{"compound": "ZrPtGe2", "space_group": "Pmn21", "method": "PET-OMAD-S (machine-learned potential)", "average volume per atom [Å³/atom]": 17.3}
{"compound": "Al8BGe5", "space_group": "R-3m, #166", "method": "DFT-PBEsol", "average volume per atom [Å³/atom]": 20.2}
{"compound": "Mg2CdSeTe2", "space_group": "P3m1, #156", "method": "PET-MAD-S 1.6 (machine-learned potential)", "average volume per atom [Å³/atom]": 31.6}
{"compound": "SnZnP2", "space_group": "P-4m2, #115", "method": "PET-OMat-S (machine-learned potential)", "average volume per atom [Å³/atom]": 23.2}
{"compound": "Nb2CP MAX phase", "method": "DFT (LDA)", "average volume per atom [Å³/atom]": 13.1}
{"compound": "MnTlCs2F6", "space_group": "R-3m, #166", "method": "PBE+U", "average volume per atom [Å³/atom]": 24.0}
{"compound": "Ga3Al5N8", "space_group": "P-4, #81", "system": "(100) plane strained biaxially by -1.2%", "method": "PET-OMat-S (machine-learned potential)", "average volume per atom [Å³/atom]": 10.9}
{"compound": "Pt", "method": "GFN1-xTB (tight binding)", "average volume per atom [Å³/atom]": 17.3, "observed": "volume 15.08 Å³/atom (diffraction)"}
{"compound": "luzonite-type AlGa3As4", "method": "DFT-r2SCAN", "average volume per atom [Å³/atom]": 22.8}
{"compound": "CoNiMn2", "space_group": "Pmm2, #25", "method": "MEAM (force field)", "average volume per atom [Å³/atom]": 11.6}
{"compound": "Sb2S3", "space_group": "R-3m", "system": "+0.75% biaxial strain in the (0001) plane", "method": "PBE+D3(BJ)", "average volume per atom [Å³/atom]": 23.8, "observed": "unstrained Sb2S3 (Pnma): volume 24.25 Å³/atom (173 K, diffraction)"}
{"compound": "Ti2ZrPb3O9", "space_group": "Pmm2, #25", "system": "(100) plane strained biaxially by -2%", "method": "DFT-r2SCAN", "average volume per atom [Å³/atom]": 13.2}
{"compound": "NiCo5Ti4", "space_group": "P4/mmm, #123", "system": "uniaxial strain ∥ [100]: +2.4%", "method": "EAM (force field)", "average volume per atom [Å³/atom]": 13.5}
{"compound": "Ga2InN3", "space_group": "Cm, #8", "system": "(001) plane strained biaxially by -3%", "method": "DFT-PBEsol", "average volume per atom [Å³/atom]": 12.2}
{"compound": "Sc2LuLaO6", "space_group": "Pm, #6", "method": "DFT-PBE", "average volume per atom [Å³/atom]": 13.7}
{"compound": "NbNi3", "space_group": "Pmmn", "method": "PET-OMat-S (machine-learned potential)", "average volume per atom [Å³/atom]": 12.4, "observed": "volume 12.32 Å³/atom (diffraction)"}
{"compound": "AgCrZrTe4", "space_group": "P2/m", "method": "DFT-PBE", "average volume per atom [Å³/atom]": 28.4}
{"compound": "rock-salt LiCl", "space_group": "Fm-3m, #225", "method": "DFT-r2SCAN", "average volume per atom [Å³/atom]": 16.7, "observed": "volume 17.00 Å³/atom (diffraction)"}
{"compound": "Zn4SeS3", "space_group": "P-43m, #215", "system": "under an applied pressure of 10 GPa", "method": "DFT (LDA)", "average volume per atom [Å³/atom]": 17.9}
{"compound": "MnVAs2Br2", "space_group": "Pm", "method": "DFT-PBEsol", "average volume per atom [Å³/atom]": 20.1}
{"compound": "Hf8O13", "space_group": "R-3, #148", "system": "(10-10) plane strained biaxially by -1.6%", "method": "PET-MAD-S 1.6+D3(BJ) (machine-learned potential)", "average volume per atom [Å³/atom]": 13.8}
{"compound": "Al2Mg", "space_group": "Fmmm, #69", "method": "EAM (force field)", "average volume per atom [Å³/atom]": 18.1}
{"compound": "AlB2", "space_group": "P6/mmm", "system": "-4.5% biaxial strain in the (0001) plane", "method": "MACE-MPA-0 (machine-learned potential)", "average volume per atom [Å³/atom]": 8.0}
{"compound": "rock-salt ZrN", "space_group": "Fm-3m", "system": "+1.6% biaxial strain in the (001) plane", "method": "WC", "average volume per atom [Å³/atom]": 12.2, "observed": "unstrained ZrN (Fm-3m): volume 11.99 Å³/atom (diffraction)"}